Crystal, Space group, Case, Method, Result, experimental value
C10H6N4O4, Fmmm, at 0.5 GPa, r2SCAN+D3(BJ), unit-cell parameter a 5.805 Å; unit-cell parameter b 8.869 Å; lattice constant c 17.11 Å; crystal density 1.856 g/cm3; average distance from each atom to its closest neighbor 1.178 Å; distance from nitrogen to the closest atom in its first coordination shell 1.053 Å, "C10H6N4O4 (Fmmm): a = 6.117, b = 8.97, c = 17.25 Å (293 K, diffraction, on the paper's own axes)"
Mo₂WPt₆Cu₃ intermetallic, "Cmmm, orthorhombic", -, r²SCAN, unit-cell parameter a 3.915 Å; unit-cell parameter b 11.72 Å; lattice constant c 7.482 Å; crystal density 16.80 g/cm3; average distance from each atom to its closest neighbor 2.686 Å; distance from tungsten to the closest atom in its first coordination shell 2.738 Å, -